[rev-vdW-DF2] Pt₄CaGe₂ (space group P4₂/mnm): density of states within about 0.4 eV of the Fermi level = 0.418 states/eV per atom
[PBEsol] Au₂RhSc (space group P4/mmm), Nb on the Sc site, 1 out of 8: density of states within about 0.4 eV of the Fermi level = 0.397 states/eV per atom
[PBEsol] Cu₃Pd₂ (space group C2/m), neutral vacancy on the Cu sublattice (site 1 of 2), 30 atoms per supercell: density of states within about 0.4 eV of the Fermi level = 0.492 states/eV per atom
[LDA] ZrOsAs (space group P31m), Sb substituting for As (next to 6 Os and 3 Zr), 1 in 9 (remark: doubtful: the cells may differ in a second way, such as a distortion that only some of them made, so their differences needn't come from the stated change): density of states within about 0.4 eV of the Fermi level = 0.464 states/eV per atom
[HSE06] CoNbSi (space group P4/nmm): density of states within about 0.4 eV of the Fermi level = 0.337 states/eV per atom
[r2SCAN+D3(BJ)-ATM] CaYAgIn (space group F-43m), neutral Ag vacancy, 32-atom cell: density of states within about 0.4 eV of the Fermi level = 0.510 states/eV per atom
[r2SCAN] AlCu₂Mn Heusler alloy: density of states within about 0.4 eV of the Fermi level = 0.320 states/eV per atom, spin polarisation near the Fermi level = -12.74 %, largest spin moment on one atom = 3.830 μB [expt.: ordered moment = 4 μB (Heusler, for Mn)]
[PBEsol] Sc12InAl3 (space group P4/mmm): density of states within about 0.4 eV of the Fermi level = 1.309 states/eV per atom
[r2SCAN] Rh₄ScLa₂Ge₃ (space group C222): density of states within about 0.4 eV of the Fermi level = 0.572 states/eV per atom
[BLYP] TiHfGe (space group P4/nmm): density of states within about 0.4 eV of the Fermi level = 0.783 states/eV per atom
[HSE06+D3(BJ)] W₃NbS₆Te₂ (space group Cm), neutral vacancy on the S sublattice (site 4 of 6), 24 atoms per supercell: density of states within about 0.4 eV of the Fermi level = 0.262 states/eV per atom
[LDA] molybdenum mononitride (MoN) (space group P6₃/mmc), Pb on the Mo site (site 2 of 2), 1 out of 16: density of states within about 0.4 eV of the Fermi level = 0.460 states/eV per atom
[vdW-DF3-opt2] AgRh₂Sc₃ (space group P4/mmm), neutral vacancy on the Sc sublattice (13-fold site), 24 atoms per supercell: density of states within about 0.4 eV of the Fermi level = 0.608 states/eV per atom
[PBEsol] Zr₈C₃N₂ (space group C2/m): density of states within about 0.4 eV of the Fermi level = 0.403 states/eV per atom
[AM05] MoTa₂ZrSi₂ (space group Fmm2): density of states within about 0.4 eV of the Fermi level = 0.692 states/eV per atom
[SCAN] RuMnP₄ (space group P2/m): density of states within about 0.4 eV of the Fermi level = 0.256 states/eV per atom, spin polarisation near the Fermi level = -87.93 %, largest spin moment on one atom = 1.218 μB
[r2SCAN] TaNbCN (space group R-3m): density of states within about 0.4 eV of the Fermi level = 0.295 states/eV per atom
[HSE06] LaAl2Si2 (space group I4/mmm), neutral Si-on-Al antisite, 45-atom cell: density of states within about 0.4 eV of the Fermi level = 0.436 states/eV per atom
[r2SCAN] CoMoVTi (space group P4mm), Fe on the Co site, 1 out of 8 (remark: doubtful): density of states within about 0.4 eV of the Fermi level = 0.797 states/eV per atom, spin polarisation near the Fermi level = 15.34 %, net spin moment of the cell = 4.621 μB, largest spin moment on one atom = 1.913 μB
[LDA] Co₇Ti₄Ge₆ (space group Im3̄m): density of states within about 0.4 eV of the Fermi level = 0.756 states/eV per atom
[r2SCAN+SOC] Al₆Sr₅ (space group P6̄m2), neutral vacancy on the Sr sublattice (14-fold site), 33 atoms per supercell: density of states within about 0.4 eV of the Fermi level = 0.603 states/eV per atom
[optPBE-vdW] AlTi₂Sr₃O₉ (space group P3̄m1), W on the Ti site, 1 out of 6: density of states within about 0.4 eV of the Fermi level = 0.265 states/eV per atom
[LDA] L10 NiPt (space group P4/mmm): density of states within about 0.4 eV of the Fermi level = 1.748 states/eV per atom, spin polarisation near the Fermi level = -19.06 %, largest spin moment on one atom = 0.462 μB [expt.: Ni0.5Pt0.5 (alloy, Fm-3m): ordered moment = 0.28 μB (for Ni, magnetic diffuse neutron scattering)]
[MS-PBEl] NbRu6Al5 (space group C2/m): density of states within about 0.4 eV of the Fermi level = 0.636 states/eV per atom
[HISS] distrontium cuprate (Sr₂CuO₃) (space group Immm), H on the O site (next to 2 Cu), x_H = 16.7%: density of states within about 0.4 eV of the Fermi level = 0.147 states/eV per atom
[r2SCAN+rVV10] Co₅Fe₃ (space group P4mm): density of states within about 0.4 eV of the Fermi level = 0.662 states/eV per atom, spin polarisation near the Fermi level = -59.78 %, largest spin moment on one atom = 3.028 μB
[HSE06] AlPt₃Mg₂ (space group Cmmm): density of states within about 0.4 eV of the Fermi level = 0.190 states/eV per atom
[HSE06] ZrHf₃C₂ (space group R3̄m), vanadium on the Hf site, 1 out of 12: density of states within about 0.4 eV of the Fermi level = 0.445 states/eV per atom
[r2SCAN] AgTa₈ (space group C2/m): density of states within about 0.4 eV of the Fermi level = 0.850 states/eV per atom
[TM] Sn₃NbS₇Se (space group P3m1), Bi on the Sn site (site 3 of 3), 1 out of 9: density of states within about 0.4 eV of the Fermi level = 0.235 states/eV per atom
[PBEsol] RhZr₂Mg (space group P4mm): density of states within about 0.4 eV of the Fermi level = 0.581 states/eV per atom
[PBEsol] VMo₂WSe₈ (space group Pmm2), neutral vacancy on the Se sublattice (next to 2 Mo and 1 V), 24 atoms per supercell: density of states within about 0.4 eV of the Fermi level = 0.368 states/eV per atom, net spin moment of the cell = 0.000 μB, largest spin moment on one atom = 0.000 μB